ScBi₂FeO₆ [R3, #146] was studied in PET-OMat-S (machine-learned potential), where its second-order elastic constant C44 equals 45.04 GPa, its VRH Poisson's ratio equals 0.297, its aggregate compressional wave velocity VP equals 4.702 km/s, its shear sound speed (polycrystalline) equals 2.527 km/s and its θD from the mean sound velocity equals 353.1 K.

titanium orthosilicate [P321, #150] was studied in PBE, where its hole effective mass (harmonic mean over directions) equals 1.475 mₑ.

SnHgS₂ [P4mm, #99] was studied in LDA, where its average electron speed at the Fermi level equals 7.828 10⁵ m/s.

HfSnO₄ [I4₁/amd, #141] was studied in PBE, where its total (electronic + ionic) dielectric constant equals 29.

In2GaN2Sb [P3m1] was studied in HSE06, where its computed E_gap equals 0.0 eV.

alpha-Sr₂VO₄ [I4/mmm, #139] (+0.75% biaxial strain in the (110) plane) was studied in optB86b-vdW, where its net magnetization equals 0.1 μ_B/atom.

LaCuHf₂O₆ [P4/mmm, #123] (on the lattice of LaCuTi2O6) was studied in PBE (remark: doubtful), where its hole effective mass (harmonic mean over directions) equals 2.711 mₑ.

titania [P3₂21, #154] was studied in LDA, where its formation enthalpy equals -3.2 eV/atom. Measurements on TiO2 (phase not stated) find a formation enthalpy of -944.7 kJ/mol (298 K).

lithium hexafluorotitanate [P4₂/mnm, #136] was studied in PBE, where its average volume per atom equals 11 Å^3/atom. In the lab, Li2TiF6 (P42/mnm) shows a volume of 10.64 Å³/atom (diffraction).

Within PET-OMAD-S (machine-learned potential), Pd₂BiSn [P6̄m2, #187] is found to have a softest optical mode frequency at q = 0 (negative if unstable) of 97.63 cm-1.

Within HSE06@PBE, rhombohedral germanium monoselenide (remark: doubtful: the step to a band edge, which was taken from another method's bands, may not hold here) is found to have a computed Eg^dir of 0.260 eV. Experiment gives GeSe (orthorhombic layered, Pnma) a smallest direct gap of 1.21 eV (300 K, photoreflectance).

Al2Cu [P-3m1] was studied in EAM (force field), where its average volume per atom equals 14 Å^3/atom. Experimentally, Al2Cu (I4/mcm) has a volume of 14.96 Å³/atom (diffraction).

α-zirconium [P6₃/mmc, #194] (+2.25% shear strain between [0001] and [1-100]) was studied in EAM (force field) (remark: without LO-TO splitting), where its top zone-centre optical mode equals 170 cm-1.

Sc2O3 [R3m] (-2.4% uniaxial strain along [11-20]) was studied in PBEsol, where its computed E_gap equals 2.9 eV. In experiments on unstrained Sc2O3 (Ia-3), the optical gap is 5.65 eV (polycrystal, Tauc analysis of the UV absorption edge).

Within MACE-MPA-0 (machine-learned potential), Sr₂CaTa₃O₉ [Cmmm, #65] is found to have a formation enthalpy of -3.0 eV/atom.

LiFeS₂ [C2/m, #12] was studied in PET-OMat-S (machine-learned potential) (remark: not the ground state), where its formation enthalpy equals -0.7 eV/atom.